half-Heusler CoSbTi in No. 216
functional: PBE0
calculated band gap Eg: 2.19 eV

trigonal MoSn2Te8W in No. 156
functional: vdW-DF
calculated band gap Eg: 0.00 eV

monoclinic BiS2 in No. 12, uniaxial [001] strain of -1.6%
functional: GW (G0W0 from r2SCAN)
calculated band gap Eg: 1.54 eV
experiment: BiS2 (monoclinic high-pressure phase, C2/m): band gap 1.1 eV (powder, UV-Vis-NIR spectroscopy)

monoclinic BiO2SbSr2Te3 in No. 8
functional: mTASK
calculated band gap Eg: 1.29 eV

tetragonal Co5MoRuTa in No. 123
functional: r2SCAN+rVV10
calculated band gap Eg: 0.00 eV

tetragonal Al4BP5 in No. 119
functional: r2SCANh
calculated band gap Eg: 1.80 eV

tetragonal CO2 in No. 136, P42/mnm symmetry prior to optimization
functional: HSE06+D3
calculated band gap Eg: 8.32 eV

triclinic C20F14N4 in No. 2, at 3 GPa
functional: HSE12
calculated band gap Eg: 2.79 eV

Ta3O8 in Pmma, +0.75% uniaxial strain along [010]
functional: DFT-r2SCAN
calculated band gap Eg: 0.00 eV

rhombohedral Cd3HgS8Zn4 in No. 160
functional: DFT-r2SCAN
calculated band gap Eg: 1.16 eV

LaFCl2 in P63/mmc
functional: HSE06+D3
calculated band gap Eg: 6.02 eV

Cs2CaMgAg2S4 in C222
functional: DFT-r2SCAN
calculated band gap Eg: 2.96 eV

monoclinic InN8ScY6 in No. 12, (001) plane strained biaxially by +1%
functional: DFT-r2SCAN
calculated band gap Eg: 0.94 eV

ZrVCu2Sn4 in P4mm
functional: DFT-HSE06
calculated band gap Eg: 0.00 eV

orthorhombic Ge2Ru4Si2TaZr2 in No. 71
functional: r2SCAN-L
calculated band gap Eg: 0.00 eV

monoclinic AsCu3SSe3 in No. 8
functional: DFT-HSE06
calculated band gap Eg: 0.00 eV